GaNbO₄ (No. 12), uniaxial [100] strain of +1.5% / HSE06 / longest distance from O to its first shell of neighbours 2.198 Å / mean transverse strain -0.475 %
AlCr₂LuO₆ (No. 146) / r²SCAN+rVV10 (remark: doubtful) / mean electron mass 1.95 electron masses
Al₂Co₂IrMn₂Pt (No. 115) / PBEsol (remark: without LO-TO splitting) / top optical phonon 361 cm⁻¹
Ag₄Lu (No. 87) / r2SCAN / energy of formation -0.21 eV per atom
AlO₄P (No. 181) / HSE06@PBE / calculated smallest direct gap 7.487 eV
MoO₆TaTi (No. 163), +3% strain along the [112̄0] axis, no transverse cell relaxation / r2SCAN / mean distance to the nearest neighbour 2.005 Å / shortest distance from Ta to its first shell of neighbours 1.996 Å / longest distance from Ta to its first shell of neighbours 2.011 Å
C₃H₉ClPb (No. 11), 4 GPa / r²SCAN+D3(BJ) / volume 9.1 Å³ per atom
Al₂FeIr₂MnNb₂ (No. 115), +0.75% equibiaxial strain in (001) / PBEsol+SOC / density of states within about 0.2 eV of the Fermi level 0.281 states/eV per atom / largest spin moment on one atom 1.212 μB / largest orbital moment on one atom, in size 0.014 μB
Cd₂Pb₃S₅ (No. 139) / LDA / hole mass (harmonic mean over directions) 0.239 m_e
LaFeO3 (R-3c), spins up-down-up-down / PBEsol+U (remark: doubtful) / energy relative to the parallel start -285.8 meV per Fe atom
Cu₄ScSr₂YZn₄ (No. 12), same cell size and shape as Sr₂YScAu₄Zn₄ / HSE06 / calculated band gap 0.00 eV
IrV₇ (No. 229) / PBEsol / lowest optical phonon at the zone centre (negative if imaginary) 174.1 cm⁻¹
double perovskite Ba₂InNbO₆ / MACE-MPA-0+D3(BJ) (machine-learned potential) / energy of formation -2.79 eV per atom
Sc2Te3 (Fddd), +2.4% shear strain between [100] and [001] / GAM / energy relative to the unstrained cell 1.059 meV/atom / shear stress 0.443 GPa
BaNa₆P (No. 166) / r2SCAN / density 1.534 g/cm³ / mean distance to the nearest neighbour 3.158 Å / lattice constant a 4.929 Å / lattice constant c 47.27 Å / mean distance from the P site to its 8 nearest neighbours 2.837 Å
S₅Te₃V₃Zr (No. 156), same cell size and shape as ZrMo₃S₅Te₃ / r²SCAN+D3(BJ) / mean distance to the nearest neighbour 2.499 Å / mean distance from the V site to its 6 nearest neighbours 2.485 Å
TaPt7 (C2/m) / PBEsol+SOC / density of states within about 0.2 eV of the Fermi level 0.789 states/eV per atom
MgO₄Ti₂ (No. 227) / LDA / density of states within about 0.4 eV of the Fermi level 0.593 states/eV per atom / largest spin moment on one atom 0.000 μB
CrMn₈Ta₆V (No. 139) / PBEsol / elastic constant C33 484.7 GPa / elastic constant C44 79.85 GPa / Poisson's ratio (Hill average) 0.315 / longitudinal speed of sound in a polycrystal 5.631 km/s / transverse speed of sound in a polycrystal 2.926 km/s / elastic Debye temperature 412.4 K
Fe3Pb4 (C2/m), on the lattice of Fe3Sn4 / r2SCAN / mean distance to the nearest neighbour 2.611 Å / mean distance from the Pb site to its 5 nearest neighbours 2.738 Å
ordered MgS₀.₆Se₀.₄ (No. 8) / rSCAN / mean electron mass 0.25 electron masses
FeCo2Sn (P4/mmm) / LDA / net moment 1.26 μB per atom [measured: FeCo2Sn (Fm-3m): saturation moment per atom = 1.295 μB (film, 5 K, magnetometry)]
Ge₂W (No. 180) / r2SCAN / bulk modulus 188 GPa
Cs₂Hg₂S₃ (No. 12) / HSE06 / calculated band gap 1.54 eV
Ge₄HfNi₄Zr₂ (No. 71), uniaxial [100] strain of +1% / HSE06 / calculated band gap 0.00 eV
STe₅Ti₃ (No. 156), same cell size and shape as Hf₃STe₅ / r²SCAN+D3(BJ) / density of states within about 0.2 eV of the Fermi level 0.435 states/eV per atom
AsBiPbRb₂Sn (No. 8) / PET-OMat-S (machine-learned potential) / energy of formation -0.28 eV per atom
GaIn₂N₅Sc₂ (No. 160), 10 GPa / PBEsol / change in volume -4.422 %
LaCr2SiGeC (P4mm) / HSE06 / bulk modulus 124 GPa
Cu₆Hf₃TiZr₂ (No. 35) / PET-MAD-S 1.6 (machine-learned potential) / volume 16.5 Å³ per atom
PdNiCuSn (Pmmm), +1.2% shear strain between [001] and [010] / HSE06 / calculated band gap 0.00 eV
NaCl-type NTh / MS2 / volume 16.9 Å³ per atom [measured: volume = 17.01 Å³/atom (diffraction)]